Compound	Space group	System	Functional	Result	expt.
Au1 Ir4 Pd1 Zn6	I4/mmm, no. 139	uniaxially strained by -1% along [001]	r2SCAN	unit-cell edge length a 4.325 Å; unit cell dimension c 17.77 Å; mass per unit volume 14.63 g/cm^3; average distance from each atom to its closest neighbor 2.598 Å; minimum first-shell distance around Au 2.673 Å; first-shell Au bond distance (max.) 3.058 Å	-
SnHgS2	P-3m1	-	r2SCAN	unit-cell edge length a 3.657 Å; unit cell dimension c 9.225 Å; mass per unit volume 5.958 g/cm^3; average distance from each atom to its closest neighbor 2.845 Å	-
MgSiO3	R3c	at 4.5 GPa	r2SCAN	unit-cell edge length a 4.800 Å; unit cell dimension c 12.34 Å; mass per unit volume 4.062 g/cm^3; average distance from each atom to its closest neighbor 1.796 Å; minimum first-shell distance around Si 1.749 Å; first-shell Si bond distance (max.) 1.844 Å	MgSiO3 (enstatite, Pbca) at ambient pressure: density = 3.19 g/cm³ (initial density before shock)
Ir1 Pt1 W2	Pmm2, no. 25	-	r2SCAN	unit-cell edge length a 2.757 Å; b-axis length 4.464 Å; unit cell dimension c 4.886 Å; mass per unit volume 20.85 g/cm^3; average distance from each atom to its closest neighbor 2.739 Å; minimum distance from W to any other atom 2.737 Å	-
stibnite Sb2S3	-	uniaxially strained by +2% along [001]	HSE06+D3	unit-cell edge length a 11.48 Å; b-axis length 3.798 Å; unit cell dimension c 11.41 Å; mass per unit volume 4.534 g/cm^3; average distance from each atom to its closest neighbor 2.480 Å; minimum first-shell distance around Sb 2.445 Å	Sb2S3 (Pnma): a = 11.32, b = 3.833, c = 11.233 Å (diffraction, on the paper's own axes); unstrained Sb2S3 (stibnite, Pnma): density = 4.63 g/cm³ (calculated from X-ray cell)
Ca1 Se3 Sn2	I4/mmm, no. 139	-	PBEsol	unit-cell edge length a 4.191 Å; unit cell dimension c 17.88 Å; mass per unit volume 5.439 g/cm^3; average distance from each atom to its closest neighbor 2.952 Å; average distance from Se to its 6 nearest neighbors 2.969 Å	-
As4 Cd1 Sn2 Zn1	I-4, no. 82	under 6 GPa	r2SCAN	unit-cell edge length a 5.826 Å; unit cell dimension c 11.61 Å; mass per unit volume 6.026 g/cm^3; average distance from each atom to its closest neighbor 2.461 Å; minimum first-shell distance around Sn 2.555 Å; first-shell Sn bond distance (max.) 2.569 Å	-
K1 Na1 P2 Zn2	P4mm, no. 99	-	r2SCAN	unit-cell edge length a 4.088 Å; unit cell dimension c 7.591 Å; mass per unit volume 3.336 g/cm^3; average distance from each atom to its closest neighbor 2.691 Å; average distance from Zn to its 4 nearest neighbors 2.495 Å	-
Si2 Sn1	I4_1/amd, no. 141	(110) biaxial strain, ε = +1.6%	r2SCAN	unit-cell edge length a 4.107 Å; unit cell dimension c 17.83 Å; mass per unit volume 3.864 g/cm^3; average distance from each atom to its closest neighbor 2.481 Å; minimum first-shell distance around Si 2.425 Å; first-shell Si bond distance (max.) 2.593 Å	-
As1 Ga3 In1 P3	Amm2, no. 38	uniaxially strained by +1% along [001]	HSE06	unit-cell edge length a 3.964 Å; b-axis length 7.939 Å; unit cell dimension c 11.38 Å; mass per unit volume 4.560 g/cm^3; average distance from each atom to its closest neighbor 2.400 Å; minimum first-shell distance around As 2.473 Å	-
Cd1 Se1 Te3 Zn3	R3m, no. 160	under 8 GPa	r2SCAN	unit-cell edge length a 4.155 Å; unit cell dimension c 40.71 Å; mass per unit volume 6.304 g/cm^3; average distance from each atom to its closest neighbor 2.499 Å; minimum first-shell distance around Zn 2.366 Å; first-shell Zn bond distance (max.) 2.544 Å	-
Ag1 Br8 Cu1 Ga2	C2, no. 5	-	r2SCAN	unit-cell edge length a 8.429 Å; b-axis length 10.67 Å; unit cell dimension c 8.497 Å; mass per unit volume 4.130 g/cm^3; average distance from each atom to its closest neighbor 2.387 Å; β (conventional cell) 90.05 °	-
Al1 As2 Ga2 P1	I-4m2, no. 119	-	r2SCAN	unit-cell edge length a 3.957 Å; unit cell dimension c 16.80 Å; mass per unit volume 4.383 g/cm^3; average distance from each atom to its closest neighbor 2.414 Å	-
Al1 Na1 O6 Pb2	R3, no. 146	-	HSE06	unit-cell edge length a 5.383 Å; unit cell dimension c 14.46 Å; mass per unit volume 7.693 g/cm^3; average distance from each atom to its closest neighbor 1.997 Å; average distance from Pb to its 6 nearest neighbors 2.184 Å	-
La1 O2 Y1	R-3m, no. 166	under 1.5 GPa	r2SCAN	unit-cell edge length a 3.830 Å; unit cell dimension c 19.44 Å; mass per unit volume 5.241 g/cm^3; average distance from each atom to its closest neighbor 2.239 Å; minimum first-shell distance around Y 2.166 Å; first-shell Y bond distance (max.) 2.166 Å	-
Bi2 Ge1 Se1 Te3	R3m, no. 160	(11-20) biaxial strain, ε = +3.6%	r2SCAN+rVV10	unit-cell edge length a 4.363 Å; unit cell dimension c 43.10 Å; mass per unit volume 6.866 g/cm^3; average distance from each atom to its closest neighbor 2.958 Å; minimum first-shell distance around Ge 2.820 Å; first-shell Ge bond distance (max.) 3.344 Å	-